Crystal, Symmetry, System, Theory, Result, expt.
gamma-InSe, R3m, -, PBE+D3(BJ), bulk modulus K 27 GPa, "bulk modulus = 24 GPa (3-layer polytype, single crystal, single-crystal X-ray diffraction under pressure)"
Li2MnSnS4, #121, -, MACE-MPA-0 (machine-learned potential), GH 17.24 GPa; Hill Young's modulus EH 45.33 GPa; elastic tensor component C11 57.87 GPa; elastic tensor component C12 39.76 GPa; elastic tensor component C13 30.92 GPa; elastic tensor component C33 51.04 GPa, -
ordered Sn0.7Si0.3, #44, under biaxial strain of +2% in the (001) plane, GGA-PBEsol, density of electronic states g(E) within roughly 0.2 eV on either side of the Fermi level 0.512 states/eV per atom; strain energy per atom 3.300 meV/atom; mean in-plane normal stress in the tension-positive convention 1.194 GPa, -
LiCo6P4, #187, -, rSCAN, density of electronic states g(E) within roughly 0.4 eV on either side of the Fermi level 0.549 states/eV per atom, -